Computed values

r²SCAN predicts that WMoS4 in Cmmm has a calculated band-gap energy of 0.00 eV. Measurements on WMoS4 (alloy, P63/mmc) find a band gap of 1.4 eV (photoluminescence at ambient conditions).
HSE gives a (010)-oriented slab of Zn2MgO3 (~15 Å thick ({110} of the parent cubic lattice)) a calculated band-gap energy of 3.19 eV.
PBE+D3(BJ) predicts that rhombohedral Ga2SeS in R3m, No. 160 has a calculated band-gap energy of 1.14 eV.
revPBE predicts that Cs2TeSe2 in Cmc21 has a calculated band-gap energy of 0.85 eV.
r²SCAN predicts that monoclinic K5RbF6 in C2/m, No. 12 has a calculated band-gap energy of 6.80 eV.
HSE06@PBE predicts that orthorhombic Al3As2Sb(100) surface in Imm2, No. 44 (4.1 Å thick) has a calculated band-gap energy of 2.46 eV.
HSE gives the (110) surface of rock-salt PbSe in Fm-3m (13.2 Å film) a calculated band-gap energy of 1.48 eV. In experiments on bulk PbSe (Fm-3m), the band gap is 0.27 eV (powder, diffuse reflectance).
r²SCAN+D3(BJ) predicts that cubic AgYCs2F6(110) surface in Fm-3m, No. 225 (13.3 Å thick) has a calculated band-gap energy of 3.15 eV.
r²SCAN predicts that monoclinic VTaO5 in P2_1/m, No. 11 has a calculated band-gap energy of 1.92 eV.
GGA-PBE predicts that monoclinic NbTa5(100) surface in P2/m, No. 10 (5.7 Å thick) has a calculated band-gap energy of 0.00 eV.
HSE06@PBE predicts that monoclinic Sn2ZrGeSi2N8 in Pm, No. 6 has a calculated band-gap energy of 2.49 eV.
SCAN gives the (100) surface of BAl2P2As in Imm2 (9.2 Å film) a calculated band-gap energy of 1.14 eV.